First-principles data

Compound	Symmetry	System	Functional	Remark	Result	lab value
SnInAu	No. 129	-	PBEsol	-	wavenumber of the lowest-lying optical phonon at the Brillouin zone centre (negative if imaginary) 26.06 1/cm	-
Bi2Ni	No. 12	+1.6% uniaxial deformation along [001]	PBEsol	-	mean density of states in a window of roughly ±0.2 eV centred on E_F 0.459 states/eV per atom; strain-induced change in total energy 1.241 meV per atom; uniaxial stress (tension positive) 1.041 GPa	-
RhRbCs2Cl6	No. 225	-	DD-r2SCANH	-	calculated band gap E_g 5.50 eV	-
CoNiO2	No. 166	(0001) in-plane biaxial strain of +1.2%	PBEsol	without LO-TO splitting	highest optical phonon frequency at Γ 724 1/cm	-
Ca3GeF2	No. 63	-	PBE0	-	calculated direct band gap 2.072 eV; G_Hill 27.00 GPa; VRH-averaged elastic modulus E 67.50 GPa; ν_VRH 0.250; isotropic aggregate V_P 5.245 km/s; speed of sound (shear waves, polycrystal) 3.028 km/s	-
CuAsTe	P-3m1	-	r²SCAN	without LO-TO splitting	highest optical phonon frequency at Γ 242 1/cm	-
PdSe2F	No. 20	+2% uniaxial deformation along [100]	PBEsol	-	calculated band gap E_g 0.00 eV	-
PdFe2Nb3	No. 123	-	GAM	-	net spin moment 0.59 μ_B/atom	-
BiIn4Cu2SbTe4	No. 21	-	HSE06	-	calculated direct band gap 0.321 eV	-
Fe5SiAs	P4/mmm	-	PBEsol	without LO-TO splitting	highest optical phonon frequency at Γ 339 1/cm	-
PdRb2AsP	No. 11	(001) in-plane biaxial strain of -2.4%	DD-RSH-CAM	-	calculated direct band gap 2.227 eV	-
ScYCa4Se6	No. 12	-	r²SCAN	-	wavenumber of the lowest-lying optical phonon at the Brillouin zone centre (negative if imaginary) 103.2 1/cm	-
ScYC	No. 10	[010] axis strained by +2.4%, remaining dimensions unchanged	SCAN	-	mean density of states in a window of roughly ±0.2 eV centred on E_F 0.782 states/eV per atom	-
PtMnO4	No. 2	-	r2SCAN+rVV10	doubtful	CBM effective mass 1.36 m_0	-
HfSi5C6	No. 146	(0001) in-plane biaxial strain of -3%	PBEsol	-	static dielectric constant κ 13.3	-
TiRu2Ge	Fm-3m	-	LDA	without LO-TO splitting	highest optical phonon frequency at Γ 251 1/cm	-
molybdenum mononitride	No. 194	-	r²SCAN	-	mean density of states in a window of roughly ±0.2 eV centred on E_F 0.361 states/eV per atom	-
Al2Te3	Cc	at 1.5 GPa	PBEsol	-	static dielectric constant κ 11.8	-
aluminum phosphide	No. 136	(100) in-plane biaxial strain of +1.5%, no out-of-plane cell relaxation	HSE06	-	calculated band gap E_g 2.49 eV	unstrained AlP (F-43m): band gap 2.5 eV (0 K)
ordered Hf0.5Ti0.5SeTe	No. 156	-	LDA	-	mean density of states in a window of roughly ±0.2 eV centred on E_F 0.367 states/eV per atom	-
ZnAsSe2S	No. 2	-	r2SCAN+D4	-	atomic volume 22.9 Å³ per atom	-
dicobalt carbide	No. 58	(001) in-plane biaxial strain of -1.5%	LAK	-	atomic volume 9.1 Å³ per atom	unstrained Co2C (Pnnm): volume 9.38 Å³/atom (diffraction)
La6P2Se3S	C2	-	r2SCAN+D4+SOC	-	mean density of states in a window of roughly ±0.4 eV centred on E_F 0.461 states/eV per atom	-
C40 CrSi2	P6222	-	PET-OMat-S (machine-learned potential)	-	atomic volume 11.9 Å³ per atom	volume 12.02 Å³/atom (diffraction)
L12 SnPt3	No. 221	(111) in-plane biaxial strain of +1%, no out-of-plane cell relaxation	MACE-MPA-0 (machine-learned potential)	-	wavenumber of the lowest-lying optical phonon at the Brillouin zone centre (negative if imaginary) 73.82 1/cm	-
Bi2Au3NaKCs	No. 160	-	PBEsol	-	atomic volume 30.0 Å³ per atom	-
laitakarite (Bi4Se2S)	-	1.5 GPa	r2SCAN+D3(BJ)	-	wavenumber of the lowest-lying optical phonon at the Brillouin zone centre (negative if imaginary) 27.08 1/cm	-
In7P2As3Sb2	No. 160	-	PET-OMAD-S+D3(BJ) (machine-learned potential)	-	elastic stiffness c44 19.53 GPa; ν_VRH 0.322; empirically estimated Vickers hardness 3.398 GPa; isotropic aggregate V_P 3.908 km/s; speed of sound (shear waves, polycrystal) 2.002 km/s; elastic Debye temperature θ_D 219.4 K	-
ZnCo4	No. 87	4 GPa	r²SCAN	-	mean density of states in a window of roughly ±0.2 eV centred on E_F 0.678 states/eV per atom; spin polarization near E_F -59.24 %; maximum local spin moment 1.822 μB	-
MoCoMn2O6	No. 146	-	optB88-vdW	doubtful: it includes the strain energy of another functional's geometry	ΔH_f -1.74 eV/atom	-
Zn5MgSe4Te2	No. 156	-	r²SCAN	-	CBM effective mass 0.15 m_0	-
ordered Cd0.25Zn0.75Se0.25Te0.75	No. 38	-	HSE06	-	calculated band gap E_g 1.19 eV	-